We ran r2SCAN+rVV10 on AsNPbZr in P3m1, #156 and found that its mean density of states in a window of roughly ±0.2 eV centred on E$_F$ is 0.382 states/eV per atom and its average v$_F$ is 7.581 10⁵ m/s.
We ran r2SCAN+rVV10 on Cu$_2$HN in R3m, #160 and found that its mean density of states in a window of roughly ±0.2 eV centred on E$_F$ is 0.130 states/eV per atom.
When Au$_3$Zn in Pm$\bar{3}$m, #221 is calculated with revPBE, the mean density of states in a window of roughly ±0.2 eV centred on E$_F$ is 0.315 states/eV per atom and the average v$_F$ is 9.909 10⁵ m/s.
We ran PBE on cubic NZr and found that its mean density of states in a window of roughly ±0.2 eV centred on E$_F$ is 0.337 states/eV per atom, its average v$_F$ is 10.10 10⁵ m/s, its G$_{Hill}$ is 147.0 GPa, its Hill Young's modulus E$_H$ is 368.8 GPa, its elastic stiffness constant C$_{11}$ is 529.0 GPa and its elastic stiffness constant C$_{12}$ is 111.2 GPa. Measurements on it find a shear modulus of 153 GPa (rock salt, average shear modulus), a Young's modulus of 510 GPa (fcc), a C11 of 471 GPa (295 K, neutron scattering) and a C12 of 88 GPa (rock salt).
We ran vdW-DF on AgLaNi in P$\bar{6}$m2, #187 and found that its mean density of states in a window of roughly ±0.2 eV centred on E$_F$ is 0.720 states/eV per atom, its average v$_F$ is 3.432 10⁵ m/s, its elastic stiffness constant C$_{11}$ is 80.05 GPa, its elastic stiffness constant C$_{12}$ is 95.20 GPa, its elastic stiffness constant C$_{13}$ is 45.31 GPa and its elastic stiffness constant C$_{33}$ is 73.76 GPa.
When MoTi in R$\bar{3}$m, #166 (at 6 GPa) is calculated with AM05, the mean density of states in a window of roughly ±0.2 eV centred on E$_F$ is 1.212 states/eV per atom and the average v$_F$ is 4.414 10⁵ m/s.
We ran PBE on MnTe in P63/mmc (+4.5% shear strain between [11-20] and [0001]) (remark: doubtful) and found that its mean density of states in a window of roughly ±0.2 eV centred on E$_F$ is 0.211 states/eV per atom.
When CuIn in P$\bar{6}$m2, #187 (fixed AgIn cell) is calculated with LAK, the mean density of states in a window of roughly ±0.2 eV centred on E$_F$ is 0.349 states/eV per atom and the average v$_F$ is 10.21 10⁵ m/s.
When CoGe$_2$PdPt$_2$Si$_2$ in I4mm, #107 ((001) plane strained biaxially by +1.5%) is calculated with LAK, the mean density of states in a window of roughly ±0.2 eV centred on E$_F$ is 0.192 states/eV per atom.
We ran rSCAN on AgFe in P4/mmm, #123 and found that its mean density of states in a window of roughly ±0.2 eV centred on E$_F$ is 0.603 states/eV per atom, its average v$_F$ is 5.416 10⁵ m/s, its spin polarisation in the vicinity of the Fermi level is -54.99 % and its max. atomic spin moment m$_s$ is 3.102 μB.
When TiMoS4 in P-6m2 (on the lattice of WMoS4) is calculated with r2SCAN+D3(BJ) (remark: doubtful), the mean density of states in a window of roughly ±0.2 eV centred on E$_F$ is 0.115 states/eV per atom.
We ran revPBE on C$_4$CrTaV$_2$ in C2/m, #12 (fixed V$_2$TaMoC$_4$ cell) and found that its mean density of states in a window of roughly ±0.2 eV centred on E$_F$ is 0.418 states/eV per atom, its spin polarisation in the vicinity of the Fermi level is -19.18 % and its max. atomic spin moment m$_s$ is 1.909 μB.
When RbCuVN2 in P-4m2 is calculated with RPBE, the mean density of states in a window of roughly ±0.2 eV centred on E$_F$ is 0.336 states/eV per atom, the spin polarisation in the vicinity of the Fermi level is 84.45 % and the max. atomic spin moment m$_s$ is 0.808 μB.
When CaMgV2P4 in P4/mmm is calculated with PBE, the mean density of states in a window of roughly ±0.2 eV centred on E$_F$ is 0.773 states/eV per atom, the spin polarisation in the vicinity of the Fermi level is 72.88 % and the max. atomic spin moment m$_s$ is 1.114 μB.
We ran BLYP on SiSn in P$\bar{3}$m1, #164 and found that its mean density of states in a window of roughly ±0.2 eV centred on E$_F$ is 0.286 states/eV per atom and its average v$_F$ is 4.146 10⁵ m/s.
We ran rSCAN on RuAs in Pnma and found that its mean density of states in a window of roughly ±0.2 eV centred on E$_F$ is 0.682 states/eV per atom.
When γ-CMo in P$\bar{6}$m2, #187 is calculated with RPBE, the mean density of states in a window of roughly ±0.2 eV centred on E$_F$ is 0.220 states/eV per atom and the average v$_F$ is 5.448 10⁵ m/s.
We ran rev-vdW-DF2 on BGaPSb in R3m, #160 and found that its mean density of states in a window of roughly ±0.2 eV centred on E$_F$ is 0.352 states/eV per atom.
When a 2D slab of IPW (-1.5% equibiaxial in-plane strain) is calculated with r2SCAN (remark: doubtful), the mean density of states in a window of roughly ±0.2 eV centred on E$_F$ is 0.552 states/eV per atom.
When Mn$_3$NZn in Pm$\bar{3}$m, #221 ((001) plane strained biaxially by -2%) is calculated with PBE, the mean density of states in a window of roughly ±0.2 eV centred on E$_F$ is 0.772 states/eV per atom, the spin polarisation in the vicinity of the Fermi level is -16.13 % and the max. atomic spin moment m$_s$ is 1.385 μB. Experiment gives unstrained Mn3NZn (cubic, Pm-3m) an ordered moment of 0.617 μB (for Mn, 4.2 K, Mn I site).
We ran PBEsol on SrHf5 in P2/m (+2.25% uniaxial strain along [010]) and found that its mean density of states in a window of roughly ±0.2 eV centred on E$_F$ is 1.230 states/eV per atom, its strain energy per atom is 4.172 meV/atom and its uniaxial tensile stress (negative in compression) is 2.465 GPa.
We ran r2SCAN on Ca2SnPBr3 in P4/mmm (+1.5% uniaxial strain along [100]) and found that its mean density of states in a window of roughly ±0.2 eV centred on E$_F$ is 0.092 states/eV per atom, its strain energy per atom is 1.642 meV/atom and its uniaxial tensile stress (negative in compression) is 1.199 GPa.
When cubic Laves phase Co$_2$Nb ((001)-plane biaxial strain: +3%, cell clamped out of plane) is calculated with PBE, the mean density of states in a window of roughly ±0.2 eV centred on E$_F$ is 1.688 states/eV per atom, the spin polarisation in the vicinity of the Fermi level is -12.00 %, the max. atomic spin moment m$_s$ is 0.393 μB and the avg. in-plane stress (+ = tension) is 13.04 GPa.
When GeSi$_3$TaTi in C2, #5 is calculated with revTPSS, the mean density of states in a window of roughly ±0.2 eV centred on E$_F$ is 0.273 states/eV per atom.